Calculations on a neutral vacant K site in K2GeCl6 (space group I4/m, no. 87) (calculated in a cell of 36 atoms) with HSE06 yield a calculated widest band gap in the vicinity of the Fermi level of 2.683 eV, a cell spin magnetic moment of 1 μB and a largest atomic spin magnetic moment of 0.055 μB.
With OFR2, we obtain for a neutral O vacancy (site 2 of 7) in Mg2CdZn4O7 (space group R3m) (42-atom cell) a calculated widest band gap in the vicinity of the Fermi level of 0.551 eV and a calculated energy gap between occupied and unoccupied states of 0.551 eV.
Calculations on La-site Sc in fergusonite LaNbO4 (space group C2/c, no. 15) (with 25% scandium) with HSE06 yield a calculated widest band gap in the vicinity of the Fermi level of 5.189 eV and a calculated energy gap between occupied and unoccupied states of 5.189 eV. Measurements on undoped LaNbO4 (monoclinic fergusonite, C2/c) find a band gap of 4.35 eV (powder, UV-vis diffuse reflectance).
Calculations on a neutral Mg vacancy (site 1 of 3) in Mg3Cd3Se4Te2 (space group P1) (24-atom cell) with HSE12s yield a calculated widest band gap in the vicinity of the Fermi level of 1.817 eV, a calculated energy gap between occupied and unoccupied states of 0.000 eV and a largest atomic spin magnetic moment of 0.532 μB.